DFT results

Compound	Symmetry	Case	Method	Calculated band-gap energy [eV]	observed
Hf4C3N	-	thin (110)-oriented layer, thickness ≈ 11 Å, indexed as {100} in the underlying cubic cell, Ge substituted for the outermost C	r²SCAN	0.00	-
monoclinic SrCaAg	C2/m, No. 12	(110) slab, t_film = 4.0 Å	HSE06	0.00	-
Rb2TeBr6	I4/m	(101) surface, 6.2 Å film	r²SCAN	2.52	bulk Rb2TeBr6 (Fm-3m): optical gap = 2.07 eV (powder, UV-visible absorption edge)
orthorhombic Mo3Co5	Cmmm, No. 65	-	LDA	0.00	-
rhombohedral Ag6Al	R-3, No. 148	-	HSE06	0.00	-
orthorhombic Fe2CoPt3	Cmmm, No. 65	(010) slab, t_film = 17.0 Å	r²SCAN	0.00	-
rhombohedral gold	R-3m, No. 166	(0001) slab, t_film = 7.1 Å	HSE06	0.00	bulk Au (Fm-3m): band gap = 0 eV (a metal, no gap)
CaCr2O6	C2/m	-	HSE06	2.30	-
SiSn	P63mc	(11-20) surface, 8.4 Å film, hydrogen-capped	LDA	1.52	-
TlSe-type KInS2	I4/mcm, No. 140	(101) slab, t_film = 12.6 Å	HSE06	3.20	-
KPbP	P63mc	(11-20) surface, 6.2 Å film	HSE06	0.90	-
GaAl4PAs4	Cm	-	HSE06	2.06	-
monoclinic antimony telluride	C2/m, No. 12	-	r2SCANh	0.55	Sb2Te3 (phase not stated): band gap = 0.3 eV (approximate value, p-type)
monoclinic platinum tribromide	C2/c, No. 15	-	r2SCANh	1.51	-
monoclinic Mo2SSeTe2	Cm, No. 8	2D form, 4 ML	HSE06+D3	1.20	-
BaCaAu2Sb2	C2/m	-	HSE06	0.00	-